First-principles data

| formula | symmetry | case | expt. | method | remark | result |
|---|---|---|---|---|---|---|
| α-TeO2 | P41212 | - | volume = 14.66 Å³/atom (diffraction) | optB88-vdW | - | volume per atom 14.9 Å^3/atom |
| NdTe2 | P4/nmm | - | band gap = 0.48 eV | r2SCAN+rVV10 | 4f levels left out | calculated energy band gap 0.00 eV |
| Co2MnSn | Fm-3m | - | ordered moment = 0.75 μB (L2_1, for Co), ordered moment = 3.6 μB (L2_1, for Mn) | PBE0 | - | Co spin moment 1.75 μ_B; Mn spin moment 4.03 μ_B |
| fluorite CdF2 | - | - | shear modulus = 33 GPa, Poisson's ratio = 0.36 (fluorite, 295 K, Hill average of single-crystal constants, ultrasonic pulse), C11 = 184 GPa (cubic), C12 = 68 GPa (fluorite, single crystal, 300 K, ultrasonic) | r²SCAN | - | effective isotropic shear modulus μ 34.5 GPa; isotropic Young's modulus 94.0 GPa; isotropic Poisson's ratio 0.361; stiffness matrix element C11 191 GPa; stiffness matrix element C12 74.2 GPa; stiffness matrix element C13 74.2 GPa |
| K2AgIn3Se6 | C2/c | geometry optimized at the r²SCAN+rVV10 level | - | an optimally tuned hybrid with spin-orbit coupling | - | calculated energy band gap 2.69 eV |
| Heusler Co2VGa | - | - | - | r²SCAN | - | Co spin moment 1.10 μ_B; V spin moment 0.02 μ_B |
| zinc-blende AlP | F-43m | - | - | PBE+D3 | - | effective isotropic shear modulus μ 47.1 GPa; isotropic Young's modulus 120 GPa; isotropic Poisson's ratio 0.274; stiffness matrix element C11 130 GPa; stiffness matrix element C12 67.6 GPa; stiffness matrix element C13 67.6 GPa |
| LuAu2 | I4/mmm | - | - | rVV10 | - | formation energy per atom -0.86 eV per atom |
| BaAl4Se7 | Pc | on the r2SCAN+rVV10 structure | - | HISS | - | calculated energy band gap 3.74 eV |
| diaspore (AlO(OH)) | - | - | shear modulus = 117.2 GPa (by Brillouin spectroscopy, on a single crystal) | BLYP | - | effective isotropic shear modulus μ 103 GPa; isotropic Young's modulus 244 GPa; isotropic Poisson's ratio 0.188; stiffness matrix element C11 271 GPa; stiffness matrix element C12 90.2 GPa; stiffness matrix element C13 52.8 GPa |
| Ba6BiB3S12 | P21/c | - | - | vdW-DF2 | - | formation energy per atom -1.61 eV per atom |
| zinc-blende GaSb | F-43m | - | shear modulus = 34.2 GPa (isotropic average of measured elastic constants), Young's modulus = 76 GPa (sphalerite), Poisson's ratio = 0.3 (sphalerite), C11 = 88.4 GPa (cubic, single crystal), C12 = 40.33 GPa (298 K, ultrasonic wave velocities) | revPBE | - | effective isotropic shear modulus μ 28.4 GPa; isotropic Young's modulus 69.4 GPa; isotropic Poisson's ratio 0.220; stiffness matrix element C11 68.4 GPa; stiffness matrix element C12 27.8 GPa; stiffness matrix element C13 27.8 GPa |
| SrCu2O2 | I41/amd | - | band gap = 3.3 eV | vdW-DF3-opt2 | - | calculated energy band gap 1.90 eV |
| monazite NdPO4 | - | - | b = 6.95 Å (diffraction, on the paper's own axes) | r2SCAN+D3 | - | lattice constant a 6.395 Å; unit-cell edge length b 6.960 Å; c 8.132 Å; β 126.33 ° |
| Ba2BiFeS5 | Pnma | - | band gap = 1.28 eV (orthorhombic Pnma, powder, UV-vis-NIR absorption) | r2SCAN+D3 | - | calculated minimum direct energy gap 1.34 eV |
| Fe3Al2Si4 | Cmcm | - | - | B3LYP | - | calculated energy band gap 0.00 eV |
| orthorhombic CaCl2 | Pnnm | - | volume = 28.09 Å³/atom (diffraction) | GGA-PBE | - | volume per atom 29.1 Å^3/atom |
| Mg2GeSe4 | Pnma | on the r2SCAN structure | band gap = 2.02 eV (orthorhombic, single crystal) | r2SCAN with spin-orbit coupling | - | calculated energy band gap 1.80 eV |
| spinel MnCr2S4 | Fd-3m | - | ordered moment = 4.7 μB (powder, for Mn, 4.2 K, neutron diffraction), ordered moment = 3 μB (powder, for Cr, 4.2 K, neutron diffraction) | optB86b-vdW | - | Mn spin moment 3.81 μ_B; Cr spin moment 2.52 μ_B |
| rutile-type CoF2 | - | - | - | HSE06+D3 | D3 may have made this false | calculated minimum direct energy gap 5.03 eV |
| KCN | Pmmn | - | - | MS2 | in the model cell's axes, which needn't be the real crystal's | stiffness matrix element C11 27.2 GPa; stiffness matrix element C12 3.6 GPa; stiffness matrix element C13 19.2 GPa; stiffness matrix element C33 39.0 GPa; stiffness matrix element C44 2.2 GPa; stiffness matrix element C66 4.8 GPa |
| TiBr2 | P-3m1 | - | - | r²SCAN | in its own antiferromagnetic order | net spin moment 0.00 μ_B/atom |
| Fe4O5 | Cmcm | - | - | r²SCAN | - | E_coh 5.16 eV per atom |
| B1 NaF | - | - | volume = 12.44 Å³/atom (303 K, diffraction) | PBEsol, at 300 K with vibrations, on the crystal relaxed again in that | - | volume per atom 12.9 Å^3/atom |
| chloropyromorphite (Pb5(PO4)3Cl) | - | - | a = 9.97, c = 7.33 Å (pyromorphite) | r2SCAN+rVV10 | - | lattice constant a 9.957 Å; c 7.282 Å |
| CsSbSe2 | P21/c | geometry optimized at the r²SCAN+rVV10 level | - | G0W0@HSE06 | - | calculated energy band gap 2.52 eV |
| bixbyite Y2O3 | - | - | C44 = 74.6 GPa (cubic) | vdW-DF2 | - | stiffness matrix element C33 199 GPa; stiffness matrix element C44 64.3 GPa; stiffness matrix element C66 64.3 GPa |
| double perovskite Ca2AlNbO6 | - | - | static permittivity = 30 (dielectric resonator) | GGA-PBE | - | static εr 27.2 |
| TaCl5 | C2/m | - | - | rVV10 | - | lattice constant a 18.212 Å; unit-cell edge length b 17.824 Å; c 5.783 Å; β 90.49 ° |
| pyrite-type NiSe2 | - | - | volume = 17.65 Å³/atom (diffraction) | vdW-DF-cx | - | volume per atom 16.8 Å^3/atom |
| covellite CuS | P63/mmc | - | volume = 16.82 Å³/atom (55 K, diffraction) | HSE06 | - | volume per atom 17.2 Å^3/atom |
| Mn5Si3-type Zr5Si3 | - | - | a = 7.903, c = 5.581 Å | vdW-DF-cx | - | lattice constant a 7.953 Å; c 5.522 Å |